{"formula": "TiO₂", "sg": "C222₁, orthorhombic", "experimental value": "TiO2 (P42/mnm): volume 10.41 Å³/atom (diffraction)", "xc": "LDA", "volume [Å³/atom]": 23.6}